Calculated properties

Compound, Symmetry, System, Method, Result, experiment
strontium tin oxide SrSnO3, R-3, -, DFT-HSE06, theoretical energy gap 4.54 eV, "SrSnO3 (Pnma): band gap 3.9 eV (powder, 295 K, UV-Vis-NIR reflectance)"
CsClF2, R-3m, -, r2SCAN+D4, electron band mass 1.71 m0, -
TlYTe2, R3m, -, r2SCAN+rVV10, m_h* (harmonic average over directions) 0.237 m0, -
cesium sodium palladium hydride CsNaPdH2, I4mm, -, LMBJ, theoretical energy gap 1.10 eV, -
lithium copper silicide LiCu2Si, Fm-3m, -, DFT-PBEsol, bulk modulus 118 GPa, -
strontium calcium bismuth sulfide Sr2Ca2Bi2S, I4/mmm, uniaxially strained by -3% along [001], DFT-PBEsol, lowest optical-branch frequency at the BZ center (negative for an imaginary mode) 41.86 1/cm, -
Fe-Pd-Al compound Fe2PdAl3, P-3m1, -, DFT-PBEsol, mean density of states in a window of roughly ±0.4 eV centred on E_F 0.777 states/eV per atom; Voigt–Reuss–Hill shear modulus 115.2 GPa; modulus of elasticity (Hill average) 286.7 GPa; highest phonon frequency at q = 0 for the cell used in the calculation 368.2 1/cm; formation energy referenced to the Pm-3m phases of FeAl and PdAl 2.773 meV per atom; Poisson's ratio ν_H in the Hill approximation 0.244, -
lithium tin iodide LiSn2I5, C2, uniaxially strained by -1% along [100], mBEEF, atomic volume 41.8 Å^3/atom, -